hexagonal Be$_{3}$N$_{2}$, under biaxial strain of +3% in the (0001) plane, other dimensions fixed | HSE06 | computed smallest valence-to-conduction band gap at the same k-point: 5.911 eV | harmonic mean of the directional hole effective masses: 0.730 m0 | E$_{strain}$: 21.93 meV/atom | average of the two in-plane principal stresses (tension taken as positive): 16.50 GPa [expt.: Be3N2 (Ia-3): band gap 3.8 eV (film, ellipsometry)]
TeO2 (space group C2/c) | HSE06+D3(BJ) | computed smallest valence-to-conduction band gap at the same k-point: 4.770 eV [expt.: TeO2 (alpha-TeO2 (paratellurite), P41212): smallest direct gap 3.79 eV (powder, diffuse reflectance spectroscopy)]